Computed values

At the r²SCAN level, monoclinic AgCuAl$_{3}$ (Cm, #8) (+1.6% uniaxial strain along [100]) shows a largest Cu–ligand distance in the first coordination shell of 2.936 Å and a mean transverse strain ε$_{trans}$ of -0.673 %.
At the HSE06 level, rhombohedral In$_{2}$CS (R3m, #160) shows a calculated bandgap energy of 0.4 eV.
At the PBEsol level, rhombohedral Al$_{4}$C$_{3}$ (R$\bar{3}$m, #166) (-1.5% biaxial strain in the (0001) plane) shows a volume per atom of 11 Å³ per atom. Measurements on unstrained Al4C3 (R-3m) find a volume of 11.42 Å³/atom (diffraction).
According to PBE, monoclinic TaNb$_{2}$PO$_{10}$ (Pm, #6) (remark: doubtful) has an electron band mass of 1.60 m0.